Calculated properties

GaAl3P2As2 in Pm, +2% biaxial strain in the (001) plane by GW (G0W0@PBE) → calculated bandgap 2.02 eV
LaNi4Cu2Al6 in Immm by DFT (PBE) → mean atomic volume 14.5 Å³/atom
Li4InVO6 in Cm by DFT (PBE) (remark: doubtful) → average electron effective mass 4.13 m_0
niobium chromium nitride NbCrN2 in P3m1 by MS2 → net spin moment 0.38 Bohr magnetons per atom
Cu-Ni compound Cu7Ni in Fm-3m, (001) plane strained biaxially by -2.4%, remaining dimensions unchanged by GFN1-xTB (tight binding) → E_strained − E_unstrained 7.618 meV per atom, ⟨σ_∥⟩ (tension positive) -4.168 GPa
barium strontium zirconium oxide BaSrZr2O6 in Fm-3m by DFT (PBE) (remark: doubtful: it includes the strain energy of another functional's geometry) → ΔH_f -3.27 eV per atom
WMoGeSi3 in Amm2, -0.75% uniaxial strain along [001] by DFT (PBE) → E_strained − E_unstrained 1.049 meV per atom, applied uniaxial stress (σ > 0 for tension) -3.303 GPa
Sn2HfGeAs4 in Cm by HSE06@PBE → calculated min. direct gap 1.227 eV
ZrGeSi2O8 in P3m1 by DFT (PBEsol) → orientationally averaged effective hole mass (harmonic average) 2.052 m_0
wurtzite zinc monoselenide in P63mc, +1.5% biaxial strain parallel to (0001) by DFT-LDA → orientationally averaged effective hole mass (harmonic average) 0.212 m_0 [measured: unstrained ZnSe (F-43m): hole mass 0.6 m_e (density-of-states)]
Zn2PbP2 in P-4m2 by DFT-LDA → calculated bandgap 0.00 eV
Tl4PbI6 in Pbam by DFT (PBE) (remark: doubtful: it includes the strain energy of another functional's geometry) → ΔH_f -0.74 eV per atom
Ni-Bi compound Ni2Bi3 in P-3m1 by PET-OMat-S (machine-learned potential) → bulk elastic modulus 61 GPa
2H-SiC in P63mc by MEAM (force field) → v_t (polycrystal) 6.724 km s⁻¹, Debye temperature derived from elastic moduli 1019 K [measured: SiC (adamantine): Debye temperature 1185 K (single crystal); SiC (phase not stated): transverse speed of sound 7.43 km/s (ultrasonic)]
W-Ni compound W3Ni in Pm-3m by MACE-MPA-0 (machine-learned potential) → arithmetic mean of the Voigt and Reuss shear moduli 74.50 GPa, polycrystalline Young's modulus (Hill) 205.7 GPa, second-order elastic constant C11 349.3 GPa, second-order elastic constant C12 254.8 GPa, second-order elastic constant C44 101.0 GPa, ν_VRH 0.380
Mg2ZnO3 in Immm, +2% biaxial strain in the (010) plane by DFT (PBE) → lowest optical-branch frequency at the BZ center (negative for an imaginary mode) 117.4 cm⁻¹, orientationally averaged electronic relative permittivity ε_r,∞ 3.874
LuCdSn in F-43m by DFT (PBEsol) → bulk elastic modulus 57 GPa
hafnium titanium oxide HfTi3O8 in Cmmm, +3% biaxial strain parallel to (100) by PBE+U → average electron effective mass 1.16 m_0
ruthenium iridium silicide RuIrSi4 in P4/mmm by DFT (PBE) → mean density of states in a window of roughly ±0.2 eV centred on E_F 0.595 states/eV per atom
In3Ga2AlN6 in Cm by DFT (PBEsol) → calculated min. direct gap 0.679 eV
Sn in Pm-3m by DFT (PBEsol) → mean density of states in a window of roughly ±0.4 eV centred on E_F 0.547 states/eV per atom, max. Γ phonon freq. (computed cell) 119.3 cm⁻¹
barium zirconium oxide BaZrO2 in R3m, -2% [0001] uniaxial strain by PET-MAD-S 1.6 (machine-learned potential) → mean atomic volume 19.8 Å³/atom
Cd3Se2Te in Cmc21, -2.4% [100] uniaxial strain by PET-OMAD-S+D3(BJ) (machine-learned potential) (remark: without LO-TO splitting) → highest optical phonon frequency at Γ 203 cm⁻¹
cubic perovskite strontium titanium trioxide, +2% [001] uniaxial strain by vdW-DF → average electron effective mass 0.62 m_0 [measured: SrTiO3 (Pm-3m): electron mass 1.8 mₑ (roughly, a density-of-states mass, at light doping, below 9 K, from the electronic specific heat, on Nb-doped single crystals)]